Calculated properties

Q: What does PET-MAD-S 1.6 (machine-learned potential) give for Cs5AgCl4 (space group I4/mmm) (+1.6% uniaxial strain along [001])?
A: The wavenumber of the lowest-lying optical phonon at the Brillouin zone centre (negative if imaginary) is 17.58 cm-1.

Q: What does PBEsol give for MgHgPb$_2$P$_4$ (space group I$\bar{4}$)?
A: The Voigt–Reuss–Hill shear modulus is 23.08 GPa, the Young's modulus E in the Hill approximation is 60.81 GPa, the elastic tensor component C$_{11}$ is 73.72 GPa, the elastic tensor component C$_{12}$ is 47.04 GPa, the elastic tensor component C$_{13}$ is 45.48 GPa and the elastic tensor component C$_{33}$ is 75.58 GPa.

Task: estimate the HSE06 result for InGa$_2$AlP$_4$ (space group P$\bar{4}$m2).
Answer: computed bandgap energy 2.17 eV

Task: estimate the mBJ result for CaPbCdO$_2$Cl$_2$ (space group Cm) (remark: doubtful).
Answer: electron effective mass m* 1.04 m_0

Q: What does r²SCAN+SOC give for Sn$_{11}$C (space group P3m1)?
A: The formation energy per atom is 0.35 eV per atom.

Q: What does PBEsol give for K3BO3 (space group P63/m) (on the lattice of Tl3BO3) (remark: without LO-TO splitting)?
A: The maximum zone-center phonon frequency (no LO-TO splitting) is 1274 cm-1.

Task: estimate the HSE06 result for PbBe7S5Se3 (space group P3m1) (remark: doubtful: the gap is so narrow that the bands may be inverted).
Answer: directionally averaged hole effective mass (harmonic mean) 0.549 m_0

Q: What does vdW-DF3-opt1 give for ScInWO$_6$ (space group P$\bar{3}$1c)?
A: The computed direct band gap is 2.684 eV.

Task: estimate the SCAN0 result for SnSi$_3$ (space group Pmmn).
Answer: V/N 22.9 Å³/atom

Q: What does HSEsol give for platinum monoboride (space group P6$_3$/mmc)?
A: The computed bandgap energy is 0.00 eV.

Task: estimate the PBEsol result for AuInTe$_2$ (space group I$\bar{4}$2m) (remark: doubtful).
Answer: static ε$_r$ 12.7

As measured, NaBr (Fm-3m) has a Poisson's ratio of 0.264 (rock salt, 295 K, Hill average of single-crystal constants, ultrasonic pulse), a longitudinal speed of sound of 3.284 km/s (298 K), a transverse speed of sound of 1.885 km/s (298 K) and a Debye temperature of 225 K (measured at about half the Debye temperature).
Task: estimate the LDA result for rock-salt sodium bromide.
Answer: Poisson's ratio (Hill) 0.272, v$_L$ (polycrystal) 3.595 km s⁻¹, S-wave velocity of the polycrystalline material 2.012 km s⁻¹ and Θ$_D$ (elastic) 230.2 K

Q: What does HSE06 give for MgAl$_2$TiO$_6$ (space group R$\bar{3}$)?
A: The computed direct band gap is 5.192 eV.

Q: What does HSE03 give for Y$_3$AuAl$_3$Ge$_2$ (space group P$\bar{6}$2m)?
A: The density of states within about 0.2 eV of the Fermi energy is 0.409 states/eV per atom.

Experimentally, unstrained TlPF6 (Pa-3) has a volume of 15.64 Å³/atom (diffraction).
Task: estimate the r2SCAN result for thallous hexafluorophosphate (space group R$\bar{3}$m) (-0.8% biaxial strain in the (0001) plane) (remark: doubtful: two programs disagree under PBEsol).
Answer: V/N 14.6 Å³/atom

Task: estimate the r2SCAN result for TaIrPdNi (space group I$\bar{4}$m2) (remark: without LO-TO splitting).
Answer: maximum zone-center phonon frequency (no LO-TO splitting) 211 cm-1

Q: What does r2SCAN give for Al$_4$P$_2$AsSb (space group R3m) (at 2 GPa)?
A: The relative volume change is -2.480 %.

Q: What does SCAN give for Ir4Pd2InGa5 (space group I4/mmm)?
A: The computed bandgap energy is 0.00 eV.

Q: What does PET-MAD-S 1.6+D3(BJ) (machine-learned potential) give for MgZn$_2$CdSTe$_3$ (space group Pm)?
A: The Voigt–Reuss–Hill shear modulus is 18.12 GPa, the Young's modulus E in the Hill approximation is 48.23 GPa, the Γ-point frequency of the computational cell's topmost phonon branch is 337.8 cm-1, the excess enthalpy over a mechanical mixture of Pm MgZn$_3$STe$_3$ and Pm MgCd$_3$STe$_3$ is -17.18 meV atom⁻¹, the Poisson's ratio (Hill) is 0.331 and the v$_L$ (polycrystal) is 3.780 km s⁻¹.

Task: estimate the PET-OMat-S (machine-learned potential) result for ZrTiAs$_2$ (space group P$\bar{6}$m2).
Answer: bulk modulus B 118 GPa

Task: estimate the r²SCAN+rVV10 result for MnFe$_2$ZnN (space group P4/mmm) (+1% biaxial strain in the (110) plane).
Answer: density of states within about 0.2 eV of the Fermi energy 0.455 states/eV per atom, near-E$_F$ spin polarization -66.19 %, maximum atom-resolved spin moment 3.237 μB, total energy per atom referenced to zero strain 2.168 meV atom⁻¹ and ⟨σ$_∥$⟩ (tension positive) 3.046 GPa

Q: What does PBEsol give for B$_4$AsP$_3$ (space group Cm)?
A: The V/N is 12.0 Å³/atom.

Q: What does LAK give for LaOsSi3 (space group I4mm)?
A: The V/N is 18.5 Å³/atom.

Q: What does OFR2 give for W$_2$NbMo (space group P$\bar{1}$)?
A: The density of states within about 0.4 eV of the Fermi energy is 0.454 states/eV per atom.